First-principles data

According to a dielectric-dependent hybrid with spin–orbit coupling, a β-Al1.25Ga0.75O3/β-Al0.75In0.25GaO3 heterostructure, strained to β-Ga2O3 (010) (remark: this method failed a lab check: barrier for holes) has a hole barrier from the first layer into the second of -0.0541 eV. At the r2SCAN+rVV10 level, I4/mmm CaO2(001) on Fd-3m Si(110), fit 2 shows a work of separation of 5.46 J/m², a shortest distance across of 1.57 Å and an interface dipole of 0.352 eV. According to r2SCAN+rVV10, Fm-3m Al(110) on Pm-3n Mo3Si(110) has a work of separation of 4.46 J/m², a shortest distance across of 2.55 Å and a contact potential of 0.350 eV. According to HSE06 with spin–orbit coupling, a Si0.8125Ge0.1875/Si0.0625Ge0.9375 heterostructure, strained to Si0.5Ge0.5 (001) has an electron barrier from the first layer into the second of 0.526 eV, a hole barrier from the first layer into the second of -0.629 eV, a calculated first layer's gap of 0.846 eV and a calculated second layer's gap of 0.743 eV. According to r2SCAN+rVV10, a body-centered tetragonal In (110)/cubic ScPt (110) junction has a work of separation of 1.75 J/m², a shortest distance across of 2.84 Å and a contact potential of 0.455 eV. At the r2SCAN with HSE06 band edges level, NiSi2 on InAlAs2(001) (remark: this method failed a lab check: a barrier's change between two contacts on one III–V crystal; this method failed a lab check: a barrier's change between two nitrides or other such compounds on Si or Ge) shows an electron barrier of 0.673 eV and a hole barrier of 0.687 eV. According to r2SCAN+rVV10, an orthorhombic V2B3 (010)/hexagonal Ta2GaC (0001) junction has a work of separation of 5.12 J/m², a shortest distance across of 2.53 Å and a contact potential of -1.13 eV. Experiment gives NbBiO4 (Pnna) a band gap of 3.08 eV (powder, diffuse reflectance). At the an optimally tuned hybrid with spin-orbit coupling level, alpha-NbBiO4 shows a calculated band gap of 4.39 eV. According to r2SCAN with hybrid band edges, amorphous Si0.9Sc0.1O1.95 on top of GaN (remark: a learned potential made the glass) has a hole barrier of 2.04 eV. At the r2SCAN+rVV10 level, monolayer antimonene on As(0001) shows a unrelaxed work of separation of 0.235 J/m², a spacing of 3.43 Å, a work function of the contact of 4.36 eV and a change of vacuum level on adding the sheet of -0.200 eV. According to DFT-r2SCAN, Ga8La3 (No. 71) has a density of 6.65 g/cm³, an energy above competing phases of -9 meV/atom, a cohesive energy of 3.86 eV/atom and a states at Fermi level of 0.27 per eV per atom. According to DFT-r2SCAN, SrMnO3 (Pm-3m) (remark: the crystal is unstable) has an energy given off on taking up solid Mg of 3.75 eV per Mg atom. At the r2SCAN+rVV10 level, a hexagonal NbN (10-10)/β-MoTe2 (001) junction shows a work of separation of 0.453 J/m², a shortest distance across of 3.33 Å and a contact potential of 0.700 eV. According to r2SCAN+rVV10, a rhombohedral CdCN2 (01-12)/trigonal SiO2 (10-10) junction has a shortest distance across of 1.75 Å. According to r2SCAN+rVV10 with HSE06 band edges, P-6m2 InSe(0001) on F-43m CdS(111)A has a valence offset (film less substrate) of -0.192 eV and a conduction offset (film less substrate) of -1.20 eV. According to a dielectric-dependent hybrid with spin–orbit coupling, a β-Al1.5Ga0.5O3/β-Al0.25Ga1.75O3 heterostructure, strained to β-Al0.5Ga1.5O3 (010) has an electron barrier from the first layer into the second of -1.24 eV, a calculated first layer's gap of 6.78 eV and a calculated second layer's gap of 5.38 eV. According to r2SCAN+rVV10 with HSE06 band edges, the cubic CaO (100)/orthorhombic Cs2Se3 (110) heterojunction has a valence offset (film less substrate) of -1.09 eV and a conduction offset (film less substrate) of 2.58 eV. According to r2SCAN+rVV10 with HSE06 band edges, the 2D heterostructure arsenene/BiI3 has an electron barrier from the lower sheet into the upper of 1.08 eV. At the r2SCAN+rVV10 level, a NaTl-type LiGa (111)/rhombohedral Bi4Se3 (0001) junction shows a work of separation of 0.902 J/m², a shortest distance across of 2.46 Å and a contact potential of -1.96 eV. At the r2SCAN+rVV10 with HSE06 band edges level, R-3 MgTiO3(0001) on P63/mmc Li3As(0001) shows a valence offset (film less substrate) of -4.12 eV and a conduction offset (film less substrate) of 0.0616 eV. According to r2SCAN+rVV10, a rhombohedral Sb (0001)/hexagonal MoS2 (0001) junction has a shortest distance across of 3.40 Å and an interface dipole of -0.309 eV. At the r2SCAN+rVV10 with HSE06 band edges level, the cubic BaO (100)/orthorhombic Ca2Ge (001) heterojunction shows a valence offset (film less substrate) of -3.34 eV and a conduction offset (film less substrate) of -0.804 eV. According to r2SCAN+rVV10 with HSE06 band edges, the hexagonal WSe2 (0001)/orthorhombic PdF4 (110) heterojunction has a valence offset (film less substrate) of 2.16 eV and a conduction offset (film less substrate) of 0.624 eV. According to r2SCAN+rVV10, P63/mmc Ti(0001) on P63/m Si3N4(10-10) (remark: this method failed a lab check: work of separation) has a work of separation of 4.41 J/m².